Simulation summary

crystal & space group & case & theory & remark & result & observed \\
\hline
Pt2Te2SeS & P3m1 & - & PBE+D3(BJ) & - & volume 21.0 Å³ per atom & - \\
wurtzite boron nitride & - & uniaxially strained by +1.5% along [0001] & LDA & - & static permittivity 6.8 & unstrained BN (cubic): static permittivity = 7.1 (polycrystal, 298 K, hot-pressed compact of crystallites, infrared reflectivity oscillator analysis) \\
wurtzite cadmium telluride & - & ε = +1% along [1-100], all other strain components zero & PBEsol & - & mean electron mass 0.06 electron masses & unstrained CdTe (F-43m): electron mass = 0.11 m_e (298 K) \\
PbMgF4 & Pmn21 & - & PET-MAD-S 1.6 (machine-learned potential) & - & energy of formation -3.06 eV per atom & - \\
SiSn & R-3m & - & GFN1-xTB (tight binding) & - & volume 27.3 Å³ per atom & - \\
Heusler FeCo2In & Fm-3m & (001) in-plane biaxial strain of +1.5% & PBEsol & - & volume 12.9 Å³ per atom & unstrained FeCo2In (Fm-3m): volume = 11.67 Å³/atom (diffraction) \\
Li4TaBiV2O12 & R3 & (0001) in-plane biaxial strain of +0.8% & MACE-MPA-0 (machine-learned potential) & - & volume 10.7 Å³ per atom & - \\
W2Se3Te & - & atomically thin sheet & LDA+SOC & - & calculated smallest direct gap 1.096 eV & - \\
HgNiAs & P4/nmm & P = 1.5 GPa & PBE & - & lattice constant a 3.819 Å; lattice constant c 7.226 Å; density 10.53 g/cm³; mean distance to the nearest neighbour 2.439 Å; mean distance from the Ni site to its first shell of neighbours 2.308 Å & - \\
Hf3SnO8 & P-4m2 & - & LDA & - & volume 10.7 Å³ per atom & - \\
Hg6ZnS7 & I-4m2 & - & Stillinger-Weber (force field) & - & lowest optical phonon at the zone centre (negative if imaginary) 25.78 cm⁻¹ & - \\
rhombohedral BTO & - & uniaxially strained by -4.5% along [0001] & PBE0 & - & calculated smallest direct gap 4.208 eV & unstrained BaTiO3 (P4mm): smallest direct gap = 3.05 eV (298 K, optical absorption) \\
W2Ta & I4/mmm & - & PBEsol & - & volume 16.2 Å³ per atom & - \\
Ni3B & Pnma & -1.2% uniaxial strain along [010] & SCAN & - & density of states within about 0.4 eV of the Fermi level 0.848 states/eV per atom & - \\
MnFe4 & I4/mmm & (001) in-plane biaxial strain of +2% & PBE & doubtful & density of states within about 0.2 eV of the Fermi level 1.026 states/eV per atom; spin polarisation near the Fermi level 4.12 %; largest spin moment on one atom 2.420 μB; energy relative to the unstrained cell 8.766 meV/atom; mean in-plane stress, positive in tension 5.361 GPa & - \\
InGa4Sb5 & R3m & - & PET-OMat-S (machine-learned potential) & - & energy of formation -0.12 eV per atom & - \\
Zn3S2Se & R3 & - & r2SCAN & - & mean electron mass 0.18 electron masses & - \\
Al2NP & Ima2 & - & PET-OMat-S (machine-learned potential) & - & energy of formation -0.73 eV per atom & - \\
layered α-lithium aluminum oxide & - & (0001) in-plane biaxial strain of -1% & PBEsol & - & calculated band gap 6.66 eV & - \\
Sn5S2Se3 & R-3m & at the lattice parameters of Ge5S2Se3 & PBE & - & mean distance to the nearest neighbour 2.768 Å; mean distance from the Sn site to its 6 nearest neighbours 2.787 Å & - \\
YNbSe2Te2 & P-6m2 & P = 8 GPa & rev-vdW-DF2 & - & density of states within about 0.2 eV of the Fermi level 1.024 states/eV per atom & - \\
Mo & Im-3m & - & PBEsol & - & volume 15.4 Å³ per atom & volume = 15.58 Å³/atom (diffraction) \\
selenium & P3121 & +3% biaxial strain parallel to (0001), zero out-of-plane strain & PBE+D3(BJ) & doubtful & static permittivity 19.5 & unstrained Se (trigonal, P3121): static permittivity = 8.5 \\
GeS & - & sheet, +2% biaxial strain in its plane & MACE-MPA-0 (machine-learned potential) & - & lowest optical phonon at the zone centre (negative if imaginary) 81.06 cm⁻¹ & - \\
LiBi & P4/mmm & - & PET-OMAD-S (machine-learned potential) & - & elastic constant C44 9.68 GPa; Poisson's ratio (Hill average) 0.325; longitudinal speed of sound in a polycrystal 2.731 km/s; transverse speed of sound in a polycrystal 1.392 km/s; elastic Debye temperature 163.1 K & Debye temperature = 133 K (calorimetric, T^3 term of low-temperature heat capacity in 1 kOe) \\
lithium phosphide & P6/mmm & - & LDA & - & lowest optical phonon at the zone centre (negative if imaginary) 52.21 cm⁻¹ & - \\
AsNbSe4 & Cmmm & at the lattice parameters of SbNbSe4 & PBE & - & calculated band gap 0.00 eV & - \\
TaWS4 & P-3m1 & - & PBE+D3(BJ) & - & volume 18.1 Å³ per atom & - \\
Cd2AsI & R3m & - & rVV10 & doubtful: it includes the strain energy of another functional's geometry & energy of formation -0.35 eV per atom & - \\
SnSSe & P3m1 & P3m1 order with 40% unlike pairs & LDA & doubtful: it includes the strain energy of another functional's geometry & energy of formation -0.40 eV per atom & - \\
CdHgSeTe & R3m & - & HSE06+D3(BJ) & - & calculated band gap 0.29 eV & - \\
CdPbS2 & P4/mmm & P = 6 GPa & PBEsol & - & density of states within about 0.2 eV of the Fermi level 0.140 states/eV per atom & - \\